First-principles data

We ran GGA-PBEsol on intermetallic AuAgSn3 [No. 5] and found that its cell volume per atom is 23.7 A^3/atom. We ran GFN1-xTB (tight binding) on Ge-I and found that its cell volume per atom is 24.4 A^3/atom. As measured, it has a volume of 22.63 Å³/atom (diffraction). When ZrS2 [P21/c] is calculated with GFN1-xTB (tight binding), the cell volume per atom is 21.1 A^3/atom. We ran MACE-MPA-0 (machine-learned potential) on YNiCu [Imma] and found that its cell volume per atom is 16.2 A^3/atom. When Ga4AsSb3 [Cm] (at 0.5 GPa) is calculated with r²SCAN, the cell volume per atom is 27.1 A^3/atom. We ran GGA-PBE on intermetallic Ag2Cu3NiSn2 [No. 6] (-2.4% equibiaxial strain in (001)) and found that its cell volume per atom is 15.8 A^3/atom. When TiNbC2 [P4/mmm] is calculated with GGA-PBE, the cell volume per atom is 10.8 A^3/atom. When GeSiCSn [P3m1] (-2.4% uniaxial strain along [11-20]) is calculated with PET-OMat-S (machine-learned potential), the cell volume per atom is 18.7 A^3/atom. When Nb2Ta2Se5Te3 [No. 156] is calculated with PBE+D3(BJ), the cell volume per atom is 22.8 A^3/atom. We ran rev-vdW-DF2 on Ta2Si4C3Ge3 [No. 156] and found that its cell volume per atom is 15.5 A^3/atom. When ordered Sn0.4375Si0.5625 [No. 160] (-1.5% equibiaxial strain in (0001)) is calculated with DFT-LDA, the cell volume per atom is 24.4 A^3/atom. When the yttrium indium gallium oxide Y2InGaO6 [No. 187] (at 12 gigapascals) is calculated with MACE-MPA-0 (machine-learned potential), the cell volume per atom is 12.8 A^3/atom. We ran GGA-PBE on InGaAl2Sb4 [P1] (Cm order with 54% unlike pairs) and found that its cell volume per atom is 31.6 A^3/atom. We ran vdW-DF-cx on intermetallic Ni5AgSn2 [No. 38] and found that its cell volume per atom is 13.5 A^3/atom. When TiSiC2 [No. 186] (+3% [0001] uniaxial strain) is calculated with GGA-PBE, the cell volume per atom is 12.0 A^3/atom. We ran SevenNet-l3i5 (machine-learned potential) on the osmium cobalt antimonide OsCoSb4 [No. 10] (+1% equibiaxial strain in (001)) and found that its cell volume per atom is 21.3 A^3/atom. We ran GGA-PBEsol on ordered Sn1.5Si3.5C [No. 156] (at 8 gigapascals) and found that its cell volume per atom is 19.1 A^3/atom. When the hafnium tin oxide HfSnO4 [No. 65] (+0.8% equibiaxial strain in (001)) is calculated with CHGNet 0.3.0+D3(BJ) (machine-learned potential), the cell volume per atom is 12.6 A^3/atom. We ran SevenNet-0+D3(BJ) (machine-learned potential) on orthorhombic tridymite (SiO2) [No. 20] (+1.5% [010] uniaxial strain) and found that its cell volume per atom is 14.8 A^3/atom. Measurements on unstrained SiO2 (C2221) find a volume of 15.08 Å³/atom (diffraction). We ran rev-vdW-DF2 on As2AlB3N6 [No. 156] (at 1 gigapascals) and found that its cell volume per atom is 10.6 A^3/atom. When ordered In0.75Ga0.25P [No. 156] (+1% [1-100] uniaxial strain) is calculated with GGA-PBEsol, the cell volume per atom is 24.1 A^3/atom. We ran PBE+D3(BJ) on In2AlAs3 [P3m1] and found that its cell volume per atom is 26.7 A^3/atom. When ordered MnSe0.5Te0.5 [No. 187] (+1.6% equibiaxial strain in (0001)) is calculated with PET-OMat-S (machine-learned potential), the cell volume per atom is 21.6 A^3/atom. When the zirconium aluminum carbide Zr5Al2C3 [No. 166] is calculated with SevenNet-l3i5 (machine-learned potential), the cell volume per atom is 16.7 A^3/atom. We ran PET-OMat-S (machine-learned potential) on the cesium rubidium tin iodide CsRbSnI6 [No. 216] and found that its cell volume per atom is 47.7 A^3/atom. When Laves phase Bi2K (+3.6% equibiaxial strain in (001)) is calculated with r²SCAN (remark: doubtful: the k-mesh, or the interpolation on it, may be too coarse), the cell volume per atom is 37.0 A^3/atom. We ran SevenNet-l3i5 (machine-learned potential) on intermetallic MnFe2Ni9 [No. 164] (+1.5% equibiaxial strain in (0001)) and found that its cell volume per atom is 11.3 A^3/atom. When galena (PbS) (initial space group R3m) is calculated with PET-MAD-S 1.6 (machine-learned potential), the cell volume per atom is 26.8 A^3/atom. Experimentally, it has a volume of 25.86 Å³/atom (120 K, diffraction). When AsNbO4 [No. 31] (-1.2% [001] uniaxial strain) is calculated with PBE+D3(BJ), the cell volume per atom is 14.7 A^3/atom. We ran GGA-PBEsol on the tin tungsten oxide SnWO5 [No. 26] (-2% [001] uniaxial strain) and found that its cell volume per atom is 15.7 A^3/atom. We ran DFT-LDA on Se [No. 152] and found that its cell volume per atom is 23.5 A^3/atom. Experimentally, Se (P3121) has a volume of 27.26 Å³/atom (diffraction). We ran SevenNet-0 (machine-learned potential) on MnFe2Co [C2/m] (-2.4% uniaxial strain along [100]) (remark: doubtful: it relaxed to a cell whose proportions differ from the given one's by over 8%) and found that its cell volume per atom is 10.8 A^3/atom.